Computed values

tetragonal Na3AsS4 (sodium thioarsenate) (space group #114), under biaxial strain of +1.2% in the (100) plane by PBE => length of lattice vector c 7.296 Å, D_calc 2.446 g/cm3, mean nearest-neighbour distance 2.470 Å, shortest bond length from As to its first coordination sphere 2.204 Å, maximum first-shell As–neighbour separation r_max 2.205 Å, out-of-plane strain ε_⊥ for the (100) orientation -0.680 %; vs expt.: unstrained Na3AsS4 (P-421c): a = 7.041, c = 7.142 Å (298 K, powder XRD)
trilayer nickelate La438, under biaxial strain of +1% in the (100) plane by PBE => length of lattice vector c 26.59 Å, D_calc 6.793 g/cm3, mean nearest-neighbour distance 2.160 Å, shortest bond length from La to its first coordination sphere 2.369 Å, maximum first-shell La–neighbour separation r_max 2.666 Å, out-of-plane strain ε_⊥ for the (100) orientation -0.653 %; vs expt.: unstrained La4Ni3O8 (I4/mmm): a = 3.97, c = 26.092 Å (single crystal, 295 K, synchrotron single-crystal XRD)
tetragonal PbTiO3 (space group P4mm), -1.5% biaxial strain in the (100) plane by PBEsol => length of lattice vector c 4.147 Å, D_calc 8.118 g/cm3, mean nearest-neighbour distance 1.996 Å, shortest bond length from Ti to its first coordination sphere 1.782 Å, maximum first-shell Ti–neighbour separation r_max 1.984 Å; vs expt.: unstrained PbTiO3 (tetragonal perovskite, P4mm): a = 3.902, c = 4.143 Å; unstrained PbTiO3 (tetragonal, P4mm): density = 7.999 g/cm³ (single crystal)
rhombohedral Pb7S4Se3 (space group #166), -2% [11-20] uniaxial strain by PBEsol => length of lattice vector c 73.13 Å, D_calc 8.108 g/cm3, mean nearest-neighbour distance 2.967 Å, shortest bond length from S to its first coordination sphere 2.942 Å, maximum first-shell S–neighbour separation r_max 2.963 Å, average transverse strain 0.654 %
trigonal K3NaS2O8 (space group #164), under biaxial strain of +1.2% in the (10-10) plane by PBEsol => length of lattice vector c 7.381 Å, D_calc 2.675 g/cm3, mean nearest-neighbour distance 1.811 Å, shortest bond length from Na to its first coordination sphere 2.343 Å, maximum first-shell Na–neighbour separation r_max 2.388 Å, out-of-plane strain ε_⊥ for the (10-10) orientation -0.711 %; vs expt.: unstrained K3NaS2O8 (aphthitalite, P-3m1): density = 2703 kg/m³ (X-ray); unstrained K3NaS2O8 (glaserite, P-3m1): a = 5.65, c = 7.29 Å
rhombohedral LiPtF6 (space group #148) by PBEsol => length of lattice vector c 13.50 Å, D_calc 5.361 g/cm3, mean nearest-neighbour distance 1.918 Å, shortest bond length from Pt to its first coordination sphere 1.905 Å, maximum first-shell Pt–neighbour separation r_max 1.905 Å; vs expt.: a = 5.024, c = 13.623 Å
NiAs-type MgTe (space group P63/mmc), -2% biaxial strain in the (10-10) plane by PBEsol => length of lattice vector c 6.671 Å, D_calc 5.012 g/cm3, mean nearest-neighbour distance 2.918 Å, shortest bond length from Te to its first coordination sphere 2.918 Å, maximum first-shell Te–neighbour separation r_max 2.958 Å, out-of-plane strain ε_⊥ for the (10-10) orientation 1.706 %; vs expt.: unstrained MgTe (wurtzite, P63mc): density = 3.85 g/cm³
tetragonal TiCoCuAl (space group #99), -0.5% [100] uniaxial strain by PBEsol => length of lattice vector c 6.442 Å, D_calc 6.484 g/cm3, mean nearest-neighbour distance 2.493 Å, shortest bond length from Cu to its first coordination sphere 2.530 Å, maximum first-shell Cu–neighbour separation r_max 3.048 Å, average transverse strain 0.167 %